Simulation summary

In experiments on Nd2MnGaO6 (alloy, Pnma), the ordered moment is 2.8 μB (for Mn, 5 K, neutron powder diffraction) and the saturation moment per atom is 0.608 μB (5 K, magnetometry in a 5 T field). Within hybrid DFT (HSE06), Nd2MnGaO6 in No. 14 (remark: 4f moments left out; the magnetic order is undecided) is found to have a max. atomic moment of 3.30 Bohr magnetons, a saturation magnetic polarisation J_s of 0.39 T and a magnetic energy difference ΔE = E_other − E_FM (lowest-energy other order) of -1 meV per magnetic atom.

Experiment gives Ru2Si3 (Pbcn) a band gap of 0.7 eV (low-temperature, thermal gap, approximate). orthorhombic Ru2Si3 was studied in r²SCANh, where its calculated VBM–CBM gap equals 1.10 eV.

Within r²SCAN+U, Ca2V3O8 in No. 12 is found to have a bulk modulus B_0 of 132 GPa.

The (1 0 1) surface of HfTi4N4 in No. 12 was studied in DFT (r2SCAN), where its surface energy σ equals 1.66 J/m2.

Within DFT (r2SCAN), the (1 1 1) surface of Zr7Pt10 in No. 64 is found to have a surface energy σ of 1.97 J/m2.

BaTe2O6 in No. 63 was studied in DFT (r2SCAN), where its mass per unit volume equals 6.12 g cm⁻³, its signed distance to the hull of all other phases (positive above) equals -21 meV/atom and its cohesive energy (E_coh) equals 4.30 eV atom⁻¹.

Within r²SCAN+rVV10, the (0 1 0) surface of NiHfTe2 in No. 64 (nonmagnetic calculation) is found to have a surface energy σ of 0.18 J/m2.

Within r²SCAN, against HSE06's band edges, Ga in an interstitial position (Ga_i) in Zn2HfO4 in No. 12 is found to have an E_C − E_D of 0.40 eV and an acceptor transition level relative to the valence band maximum of 4.15 eV.

NbRhSi in Pnma was studied in DFT (r2SCAN), where its G-modulus equals 125 GPa and its tensile modulus equals 319 GPa.

YMnIr in No. 1 was studied in DFT (r2SCAN), where its heat of formation equals -0.64 eV atom⁻¹.

The (0 0 1) surface of Ti3Si in No. 86 was studied in DFT (r2SCAN), where its work function Φ equals 4.06 eV.

Sc2GeO2 in No. 139 was studied in DFT (r2SCAN), where its mass per unit volume equals 4.08 g cm⁻³, its signed distance to the hull of all other phases (positive above) equals 249 meV/atom, its cohesive energy (E_coh) equals 6.08 eV atom⁻¹ and its density of states at the Fermi energy equals 0.24 per eV per atom.

Y24AgAl7O48 in No. 8 was studied in DFT (r2SCAN) (remark: the magnetic order is undecided), where its max. atomic moment equals 0.47 Bohr magnetons, its saturation magnetic polarisation J_s equals 0.02 T and its magnetic energy difference ΔE = E_other − E_FM (lowest-energy other order) equals 0.0 meV per magnetic atom.

sulvanite-type Cu3VTe4 in P-43m was studied in r²SCAN+rVV10, where its bulk modulus B_0 equals 37 GPa.

Cu3AsTe4 in I-42m was studied in r²SCAN+rVV10, where its heat of formation equals -0.04 eV atom⁻¹.

Hf8C3N4 in C2/m was studied in DFT (r2SCAN), where its bulk modulus B_0 equals 246 GPa.